crystal & space group & case & functional & remark & calculated minimum vertical band gap [eV] & experiment \\
\hline
AlGa$_{3}$N$_{4}$ & Cm & - & RPBE & - & 2.737 & AlGa3N4 (alloy, P63mc): band gap = 3.95 eV (film, 106 nm, 300 K, spectroscopic ellipsometry) \\
scandium orthoaluminate & R3c & +3.6% uniaxial strain along [11-20] & DFT-PBE & - & 4.639 & - \\
AlBNAs & P3m1 & at 5 GPa & HSE06@PBE & - & 1.189 & - \\
WSSe & P$\bar{6}$m2 & - & PBE+D3(BJ) & - & 0.977 & WSSe (alloy, P63/mmc): optical gap = 1.77 eV (1 layer, micro-photoluminescence peak) \\
SnGeO$_{4}$ & P$\bar{4}$2$_{1}$m & - & HSE06@PBE & - & 2.382 & - \\
Cs2PtH6 & Fm-3m & - & GW (G0W0@PBE) & - & 6.138 & - \\
YIn2GaO6 & R3 & - & DFT-PBE & - & 2.248 & - \\
zincblende SiGe & F$\bar{4}$3m & - & TPSS & - & 1.621 & - \\
Al$_{2}$PAs & R3m & +3% biaxial strain in the (0001) plane & HSE06@PBE & - & 2.383 & - \\
ZnCd$_{2}$MgTe$_{4}$ & Cm & - & DFT (LDA) & - & 0.776 & - \\
C & R-3 & - & DFT-PBEsol & - & 4.666 & C (diamond, Fd-3m): smallest direct gap = 7.12 eV (single crystal, 133 K, reflectance) \\
magnesium selenate & Cmcm & - & DFT-HSE06 & - & 5.058 & - \\
Sn$_{2}$ScKO$_{6}$ & Amm2 & - & r2SCAN+rVV10 & - & 2.911 & - \\
SnGeSi$_{14}$ & P$\bar{4}$2m & - & DFT-r2SCAN & - & 0.507 & - \\
ZnHgTe$_{2}$ & R3m & - & DFT-PBEsol & doubtful: the gap is so narrow that the bands may be crossed or inverted & 0.043 & - \\
AuCl & - & sheet & DFT-HSE06 & - & 3.449 & - \\
HgNa$_{2}$O$_{2}$ & I4/mmm & +1.6% biaxial strain in the (001) plane & DFT (LDA) & - & 1.698 & - \\
Nb$_{3}$NaK$_{2}$Se$_{9}$ & P3m1 & - & PBEsol0 & - & 1.546 & - \\
Ga$_{3}$InAs$_{4}$ & Amm2 & - & B3PW91 & - & 0.975 & In0.25Ga0.75As (alloy, F-43m): band gap = 1.18 eV (film, strained on GaAs, optical measurement) \\
4H-carborundum & - & -3% uniaxial strain along [0001], other dimensions held & DFT-HSE06 & - & 4.431 & unstrained SiC (3C, F-43m): smallest direct gap = 6.0 eV (298 K) \\
Mo$_{3}$WS$_{8}$ & Pmm2 & +2.4% biaxial strain in the (010) plane & HSE06@PBE & - & 1.874 & - \\
BC$_{2}$N & Pmm2 & - & GW (G0W0@PBE) & - & 3.313 & - \\
wurtzite aluminium antimonide & P6$_{3}$mc & - & HSE06@PBE & - & 1.594 & AlSb (zincblende, F-43m): smallest direct gap = 2.3 eV (295 K, critical point E0, electroreflectance) \\
InGaO3 & R-3 & +2.4% biaxial strain in the (0001) plane & GW (G0W0@PBE) & - & 2.787 & unstrained InGaO3 (β-Ga2O3 type, C2/m): band gap = 3.3 eV (approximate) \\